When the neutral Hf self-interstitial in ordered HfS1.2Se0.4Te0.4 [Cm] (30-atom cell, from the pure elements) is calculated with HSE06+D3(BJ) (remark: doubtful: it includes the strain energy of another functional's geometry), the formation energy is -0.78 eV.

We ran r2SCAN on Ga substituting for Zn (site 4 of 4) in Zn6SSe5 [R3] (1 in 24) and found that its lattice constant a is 6.893 Å, its lattice constant c is 19.61 Å, its mean distance from the doped site to its 4 nearest neighbours is 2.553 Å and its change in volume per atom is 0.978 %.

We ran HSE06+D3 on ZnPSeS2 [C2/m] and found that its theoretical smallest direct gap is 3.188 eV.

When W substituting for Zr in AlB2-type zirconium diboride (1 in 8) is calculated with r2SCAN, the substitution energy is 2.85 eV.

When the (100) surface of Rb2GeClBr3 [Immm] (12.9 Å film) is calculated with HSE06, the electron affinity is 3.02 eV.

We ran r2SCAN+SOC on a 2D sheet of ordered W0.2Mo0.8Se2 [Cm] (1 layer) and found that its theoretical band gap is 1.43 eV. In the lab, bulk W0.2Mo0.8Se2 (alloy, P63/mmc) shows a smallest direct gap of 1.55 eV (single crystal, 300 K, A exciton transition energy, exciton binding not added, piezoreflectance).

We ran MS-B86bl on intermetallic NiCu2 [P-3m1] and found that its density of states within about 0.2 eV of the Fermi level is 0.587 states/eV per atom and its mean Fermi velocity is 4.858 10⁵ m/s.

When the (100) intermetallic Ga8Sn surface [I4/mmm] (8.7 Å film) is calculated with PET-MAD-S 1.6 (machine-learned potential), the surface energy is 0.33 J/m2.

We ran r2SCAN+D3(BJ) on the (100) Rh5Ge2Si surface [Pbam] (5.4 Å film) and found that its work function is 4.52 eV.

When B3Si [Imma] is calculated with HSE06, the lattice constant a is 8.340 Å, the lattice constant b is 12.53 Å and the lattice constant c is 6.196 Å. When it is measured, a = 8.392, b = 12.568, c = 6.213 Å (single crystal, 295 K, single-crystal X-ray diffraction, on the paper's own axes).

We ran HSE06 on the (010) intermetallic Ca2AgCu2 surface [C2/c] (5.6 Å film) and found that its work function is 3.06 eV.

We ran PBEsol+DMFT on a neutral vacant Pt site (site 3 of 4) in intermetallic V2Pt9Ag [P4/mmm] (24-atom cell) and found that its largest lasting moment of a d shell in the paramagnet is 0.794 μB and its largest instantaneous moment of a d shell is 2.005 μB.

When the (101) surface of titanium niobium germanide (TiNb4Ge3) [I4/mcm] (11.2 Å film) is calculated with r2SCAN+SOC, the work function is 4.09 eV.

We ran PBEsol on Sn substituting for Co in lithium cobalt niobium oxide (Li2Co3NbO8) [P6_3mc] (1 in 6) and found that its net spin moment of the cell is 1 μB and its largest spin moment on one atom is 0.328 μB.

When indium aluminum antimonide (In2Al5Sb7) [I-4m2] is calculated with HSE06, the theoretical widest gap near the Fermi level is 1.641 eV and the theoretical gap between filled and empty levels is 1.641 eV.

When Ni7Cu2 [P-62m] is calculated with r2SCAN, the bulk modulus is 195 GPa.

We ran LDA on Zn substituting for In in magnesium zirconium indium carbide (MgZr4InC2) [P-6m2] (1 in 4) (remark: doubtful: it includes the strain energy of another functional's geometry) and found that its substitution energy is 1.06 eV.

When the (110) surface of TiNb2Mn3 [P4/mmm] (6.4 Å film) is calculated with mBEEF (remark: doubtful: it includes the strain energy of another functional's geometry), the surface energy is 2.51 J/m2.

When Pb substituting for Rh in scandium zinc rhodium oxide (ScZnRhO4) [Imma] (1 in 4) is calculated with LDA, the theoretical gap between filled and empty levels is 0.000 eV.

We ran r2SCAN+D3(BJ) on the (010) surface of titanium molybdenum carbide (Ti3MoC4) [C2/m] (7.6 Å film) and found that its density of states within about 0.2 eV of the Fermi level is 0.345 states/eV per atom.

We ran PBEsol on Cu2ZnO4 [I41/amd] (remark: not the ground state; doubtful: the moment doesn't fit the electron count, so bands are partly filled on this k-mesh) and found that its density of states within about 0.4 eV of the Fermi level is 0.529 states/eV per atom, its spin polarisation near the Fermi level is 17.08 % and its largest spin moment on one atom is 0.826 μB.

When a slab model of the (001) surface of magnesium arsenide (MgAs2) (about 8 Å thick, with Bi for the outermost As) is calculated with HISS, the electron affinity is 3.07 eV.

When K substituting for Ba in BaYMnS4 [P21/m] (1 in 4) is calculated with r2SCAN, the density of states within about 0.4 eV of the Fermi level is 0.269 states/eV per atom, the spin polarisation near the Fermi level is 99.74 %, the net spin moment of the cell is 15 μB and the largest spin moment on one atom is 3.481 μB.

When Bi4ScYbO8I2 [I4/mmm] is calculated with MACE-MPA-0 (machine-learned potential), the volume is 18.5 Å³/atom.